r²SCAN run on Ga2B2P3Sb (R3m) finished: lowest q = 0 optical phonon frequency ν_opt (minus sign if imaginary) = 72.22 1/cm
OFR2 run on Ag2CdSiSe2Te2 (Fmm2) (remark: doubtful: it includes the strain energy of another functional's geometry) finished: formation energy = -0.3 eV/atom
HSE run on RbCaSbI6 (P312) finished: calculated Eg^dir = 3.231 eV
r²SCAN run on MgCdSSe (P3m1) finished: average volume per atom = 26 Å^3/atom
HSE run on Al6P5As (C222), at 2 GPa finished: calculated bandgap = 2.1 eV
DFT-LDA run on Ag2InGaSSe3 (P1) (remark: doubtful: the gap is so narrow that the bands may be crossed or inverted) finished: calculated bandgap = 0.1 eV
r²SCAN run on LaAuO2 (R-3m), at 4 GPa finished: average volume per atom = 19 Å^3/atom
OFR2 run on W2Ta3 (C2/m) finished: electronic DOS in a window of about ±0.2 eV centered on the Fermi energy = 0.835 states/eV per atom
GGA-PBEsol run on MgSe2 (Pnnm) finished: calculated bandgap = 1.0 eV
HSE run on Cs2YbCl4 (I4/mmm), at 3 GPa finished: lowest q = 0 optical phonon frequency ν_opt (minus sign if imaginary) = 42.91 1/cm
GGA-PBEsol run on ordered Ga0.5Al0.5P (Pmm2) finished: vt (polycrystal) = 3.896 km s⁻¹, θD from elastic constants = 472.7 K
HSE run on scheelite-type ScVO4 finished: calculated bandgap = 3.9 eV [lab value: ScVO4 (I41/amd): optical gap = 3.49 eV (77 K, lowest band of the luminescence excitation spectrum)]
DFT-LDA run on NaCl-type SrO, +1.6% biaxial strain in the (001) plane finished: lowest q = 0 optical phonon frequency ν_opt (minus sign if imaginary) = 180.8 1/cm, mean high-frequency relative permittivity = 3.858, static refractive index n(0) averaged over directions = 1.964, optical birefringence (extraordinary minus ordinary) = 0.005 [lab value: unstrained SrO (Fm-3m): refractive index = 1.87 (at 589.3 nm, 293 K); unstrained SrO (rocksalt, Fm-3m): electronic permittivity = 3.46]
PBEsol+SOC run on Zr2RhHg (P4/mmm) finished: electronic DOS in a window of about ±0.2 eV centered on the Fermi energy = 1.342 states/eV per atom
SevenNet-0 (machine-learned potential) run on TiMo2SiC4 (P3m1) (remark: doubtful: it relaxed to a cell whose proportions differ from the given one's by over 8%) finished: lowest q = 0 optical phonon frequency ν_opt (minus sign if imaginary) = 33.76 1/cm
DFT-LDA run on TaMoIr2 (Cmmm) finished: average volume per atom = 15 Å^3/atom